Computed values

formula	space group	case	measured	functional	V/N [A^3/atom]
NaPb<sub>3</sub>	P4/mmm, No. 123	biaxially strained by -0.75% in the (110) plane	unstrained NaPb3 (Pm-3m): volume 28.93 Å³/atom (diffraction)	DFT-PBEsol	28.4
TiSiC2	P63mc	-	-	MACE-MPA-0 (machine-learned potential)	11.6